Computed values

We ran DFT (PBEsol) on In2Ga4PBi5 in P3m1 and found that its bulk modulus is 43 GPa.

When ZnGeP2 in Pna21 is calculated with r²SCAN+D3(BJ), the ⟨ε∞⟩ is 10.19 and the directionally averaged long-wavelength refractive index is 3.192. Experiment gives ZnGeP2 (chalcopyrite, I-42d) an electronic permittivity of 10.07 and a refractive index of 3.1 (mid-infrared).

When Rb2TlInO4 in P2/m is calculated with DFT (PBEsol), the ⟨ε∞⟩ is 4.672 and the directionally averaged long-wavelength refractive index is 2.162.

When BeAg2SiS4 in I-4 is calculated with EV93, the hole effective mass mh* harmonically averaged over directions is 1.057 m_e.

When Ti5TaSb2 in P-4m2 is calculated with DFT (r2SCAN), the volume per atom is 17.7 Å^3/atom.

We ran DFT (PBEsol) on Mn5Al2 in R-3m (remark: doubtful) and found that its lowest zone-center optical phonon frequency (negative if imaginary) is 157.2 cm⁻¹.

When Ba3CaSbTe2Cl in Immm is calculated with AM05, the hole effective mass mh* harmonically averaged over directions is 0.356 m_e.

When Li3LuAs2 in P-3m1 is calculated with PET-MAD-S 1.6 (machine-learned potential) (remark: without LO-TO splitting), the highest optical phonon frequency at Γ is 448 cm⁻¹.

We ran optPBE-vdW on Ga2Te3 in I41md (+0.75% biaxial strain in the (001) plane) and found that its volume per atom is 37.0 Å^3/atom.

We ran DFT (PBEsol) on Hf2MoCN2 in Imm2 and found that its formation energy from the elements is -1.18 eV per atom.

We ran DFT (PBEsol) on CaMgC4 in Cmmm (remark: without LO-TO splitting) and found that its highest optical phonon frequency at Γ is 1947 cm⁻¹.

When Ni3Sb in P63/mmc is calculated with hybrid DFT (HSE06), the volume per atom is 12.5 Å^3/atom. Experiment gives Ni3Sb (Pmmn) a volume of 13.02 Å³/atom (diffraction).